Calculated properties

crystal  space group  system  experiment  method  volume [Å³ per atom]
YTiNi  P4/nmm, #129  -  -  r2SCAN meta-GGA  19.4
PdSi₆  P-3m1, #164  -  -  r2SCAN meta-GGA  19.1
Mg₂PtSi  P6₃/mmc, #194  -  volume 16.73 Å³/atom (diffraction)  r2SCAN meta-GGA  16.9
Cu₄VO₄  I-4m2, #119  -  -  r²SCAN+U  15.1
nickel disulfide (NiS₂)  Pnnm, #58  -  NiS2 (Pa-3): volume 15.24 Å³/atom (135 K, diffraction)  r²SCAN+rVV10  15.4
RuIrTaSe₆  P1, #1  -  -  r²SCAN+rVV10  21.6
CsNa₇S₂₀  C2/c, #15  -  -  HSE06 hybrid DFT  25.8
tungsten(VI) oxide (WO₃)  Pmc2₁, #26  no spin  WO3 (P21/c): volume 13.24 Å³/atom (diffraction)  r2SCAN meta-GGA  13.9